YH2 (Fm-3m), on the lattice of LaH2
functional: r²SCAN
DOS near EF (about ±0.2 eV): 0.267 states/eV per atom
mean Fermi speed: 5.902 10⁵ m/s

rock salt aluminium arsenide, +3% (001) biaxial strain, out-of-plane dimension fixed
functional: PET-OMAD-S (machine-learned potential)
strain-induced change in total energy: 18.92 meV atom⁻¹
average in-plane normal stress (+ tensile, − compressive): 5.132 GPa

Hf3ZrTiN5 (Imm2), +1.5% biaxial strain in the (001) plane
functional: SevenNet-l3i5 (machine-learned potential)
strain-induced change in total energy: 7.212 meV atom⁻¹
average in-plane normal stress (+ tensile, − compressive): 6.652 GPa

Zn2SSe (R3m)
functional: HSE06@PBE
calculated bandgap energy: 2.4 eV

rhombohedral Cr6PSb5 (No. 155)
functional: PBE
remark: doubtful: it includes the strain energy of another functional's geometry
formation energy from the elements: 0.1 eV/atom

thenardite (disodium sulfate), +4.5% (001) biaxial strain, out-of-plane dimension fixed
functional: RPBE
CBM effective mass: 0.54 m_0

hexagonal YScO3 (yttrium orthoscandate) (No. 194), uniaxially strained by -0.8% along [1-100]
functional: MACE-MPA-0 (machine-learned potential)
strain-induced change in total energy: 0.411 meV atom⁻¹
σ_uniaxial (tensile > 0): -1.182 GPa

Cr2O3 (R-3c), -0.75% uniaxial strain along [0001]
functional: PBEsol
volume: 9 Å^3/atom
lab value: unstrained Cr2O3 (R-3c): volume 9.66 Å³/atom (diffraction)